Simulation summary

With PBEsol, we obtain for Na4HF3 (space group Pm-3m) an atomic volume of 12.6 Å^3/atom.
Calculations on orthorhombic ordered LiGe$_{0.5}$Si$_{0.5}$S$_2$ (space group Fmm2, orthorhombic) with LDA yield an atomic volume of 18.9 Å^3/atom.
With PET-OMat-S (machine-learned potential), we obtain for rhombohedral BaHfAs$_2$ (barium hafnium arsenide) (space group R$\bar{3}$m, rhombohedral) an atomic volume of 27.0 Å^3/atom.
With HSE06, we obtain for Ti3MoIr2 (space group Cmmm) (+1% biaxial strain in the (001) plane) an atomic volume of 15.0 Å^3/atom.
With HSEsol+SOC, we obtain for hexagonal MgYAl intermetallic (space group P6$_3$/mmc, hexagonal) an atomic volume of 23.1 Å^3/atom.
Measurements on GeS2 (I-42d) find a volume of 22.88 Å³/atom (diffraction). With rVV10, we obtain for orthorhombic GeS$_2$ (space group Cmc2$_1$, orthorhombic) an atomic volume of 20.4 Å^3/atom.
Calculations on tetragonal BaInN (barium indium nitride) (space group P4/nmm, tetragonal) with WC yield an atomic volume of 23.5 Å^3/atom.
With PBEsol, we obtain for tetragonal BeLi$_2$Br$_4$ (beryllium lithium bromide) (space group I$\bar{4}$2m, tetragonal) an atomic volume of 25.8 Å^3/atom.
Calculations on K2BaMoWO8 (space group R3m) with PBEsol yield an atomic volume of 17.0 Å^3/atom.
Calculations on GaAl5N4P2 (space group P3m1) (at 4.5 GPa) with r²SCAN yield an atomic volume of 12.9 Å^3/atom.
With r2SCAN+D3(BJ), we obtain for monoclinic CaBiS$_2$Br (space group C2/m, monoclinic) an atomic volume of 26.9 Å^3/atom.
With r2SCAN+D4, we obtain for MgZn2Te3 (space group Cmc21) an atomic volume of 29.9 Å^3/atom.